{"formula": "tetragonal HfTaW2Mo4", "sg": "P4/mmm", "xc": "DFT-PBEsol", "remark": "without LO-TO splitting", "highest zone-center phonon frequency [cm-1]": 254}
{"formula": "alpha-quartz germanium oxide", "sg": "P3_121", "case": "biaxially strained by -3% in the (0001) plane", "xc": "DFT (LDA)", "remark": "without LO-TO splitting", "highest zone-center phonon frequency [cm-1]": 861, "measured": "unstrained GeO2 (P3121): highest zone-centre phonon = 960 cm⁻¹ (Raman)"}
{"formula": "trigonal SrMgPt2Si2", "sg": "P-3m1", "xc": "PET-OMAD-S (machine-learned potential)", "remark": "without LO-TO splitting", "highest zone-center phonon frequency [cm-1]": 333}
{"formula": "B8 barium monoxide", "case": "biaxially strained by +2% in the (10-10) plane", "xc": "rigid-ion Morse (force field)", "remark": "without LO-TO splitting", "highest zone-center phonon frequency [cm-1]": 448, "measured": "unstrained BaO (Fm-3m): highest zone-centre phonon = 146 cm⁻¹ (infrared TO mode)"}
{"formula": "trigonal Ti3C2", "sg": "P-3m1", "xc": "DFT-r2SCAN", "remark": "without LO-TO splitting", "highest zone-center phonon frequency [cm-1]": 625}
{"formula": "monoclinic Ge7C", "sg": "Cm", "xc": "DFT-PBEsol", "remark": "without LO-TO splitting", "highest zone-center phonon frequency [cm-1]": 547}
{"formula": "orthorhombic Mg3SSe2", "sg": "Immm", "xc": "DFT-r2SCAN", "remark": "without LO-TO splitting", "highest zone-center phonon frequency [cm-1]": 261}
{"formula": "fluorite-type PtSn2", "case": "biaxially strained by +1.2% in the (110) plane", "xc": "DFT-PBEsol", "remark": "without LO-TO splitting", "highest zone-center phonon frequency [cm-1]": 144}
{"formula": "rhombohedral CdBe2Zn2Se5", "sg": "R3m", "xc": "DFT-r2SCAN", "remark": "without LO-TO splitting", "highest zone-center phonon frequency [cm-1]": 546}
{"formula": "rhombohedral ordered Mg0.8Zn0.2Se", "sg": "R3m", "case": "uniaxially strained by -1.5% along [1-100]", "xc": "DFT-PBEsol", "remark": "without LO-TO splitting", "highest zone-center phonon frequency [cm-1]": 331}
{"formula": "tetragonal W2MoNi", "sg": "P4/mmm", "xc": "DFT-PBEsol", "remark": "without LO-TO splitting", "highest zone-center phonon frequency [cm-1]": 257}
{"formula": "monoclinic ordered Ga0.25Al0.75P0.75Sb0.25", "sg": "Cm", "case": "2 GPa", "xc": "DFT-r2SCAN", "remark": "without LO-TO splitting", "highest zone-center phonon frequency [cm-1]": 438}